Calculated properties

At the DFT (r2SCAN) level, tetragonal LaAu2Zn2(1 0 0) (I4/mmm, no. 139) (film thickness 8.2 Å) shows a γ_surf of 1.10 J/m2.
According to SOGGA, monoclinic CsThS2F(0 1 0) (P2_1/m, no. 11) (film thickness 10.4 Å) has a calculated direct gap E_g,dir of 2.070 eV.
According to HISS, orthorhombic CrCoNiPt (Pmmm, no. 47) has a density of states within about 0.4 eV of the Fermi energy of 0.363 states/eV per atom, a DOS spin polarization near E_F of 4.90 % and a maximum site-projected spin moment of 3.834 μ_B.
According to AM05, a neutral Si-site vacancy (V_Si) (site 2 of 2) in orthorhombic ordered Sn0.6Si0.4 (Imma, no. 74) (supercell size: 30 atoms) has a density of states within about 0.4 eV of the Fermi energy of 0.284 states/eV per atom.
According to DFT (LDA), the (100) surface of TaMo (P4/nmm) (9.6 Å film) (remark: doubtful) has a density of states within about 0.2 eV of the Fermi energy of 0.962 states/eV per atom.
At the DFT (r2SCAN) level, trigonal TaMo2N3 (P-31m, no. 162) shows a lattice parameter a of 4.977 Å and a unit cell dimension c of 5.727 Å.
According to DFT (LDA), the (11-20) surface of KTe (P63/mmc) (5.6 Å film) has a valence band maximum below the vacuum level of 3.45 eV.
When AlAs (zincblende, F-43m) is measured, the electron affinity is 3.5 eV (298 K). At the HSE06@PBE level, the (11-20) surface of wurtzite AlAs (P63mc) (10.0 Å film) shows an electron affinity of 3.56 eV.
Experimentally, Sr2Nb2O7 (layered perovskite, Cmc21) has a band gap of 3.87 eV (powder, UV-vis diffuse reflectance spectroscopy). At the HSE03 level, monoclinic Sr2Nb2O7 (C2/m, no. 12) shows a calculated band gap of 5.41 eV.
According to DFT (r2SCAN), triclinic Cs2Hg3Ge2S8(1 1 0) (P-1, no. 2) (film thickness 8.0 Å) has a γ_surf of 0.24 J/m2.
According to PET-OMAD-S (machine-learned potential), SnGe7C2 (I-4m2) has a bulk modulus K of 87 GPa.
According to hybrid DFT (HSE06), a (100) thin film of FeGe2 (about 9 Å thick, with silicon in place of the outermost germanium) has a calculated band gap of 0.00 eV.
At the hybrid DFT (HSE06) level, monoclinic Pd8Sn3 (C2/m, no. 12) shows a calculated band gap of 0.00 eV.
At the DFT (r2SCAN) level, monoclinic Mn2CoNi12 (C2/m, no. 12) shows a total magnetic moment per atom of 1.16 μB/atom.
At the HISS level, rhombohedral Hf2InC (R3m, no. 160) shows a density of states within about 0.4 eV of the Fermi energy of 0.208 states/eV per atom.
According to DFT (LDA), trigonal Mg2YAs2(10-11) (P-3m1, no. 164) (film thickness 13.1 Å) has a vacuum work function of 2.85 eV.